At the r²SCAN+rVV10 level, CrTaS4 (P2/m, No. 10) shows a volume of 20 Å³/atom.
According to r2SCAN, a disordered solid solution of Cr0.75Zn0.25Pt3 (Pm-3m, No. 221) has a volume of 15 Å³/atom.
According to r2SCAN, Pr2AuP2O (C2/m, No. 12) has a volume of 21 Å³/atom. Experimentally, it has a volume of 19.89 Å³/atom (293 K, diffraction).
According to r²SCAN+rVV10, ZrSe5 (Cmcm, No. 63) has a volume of 26 Å³/atom.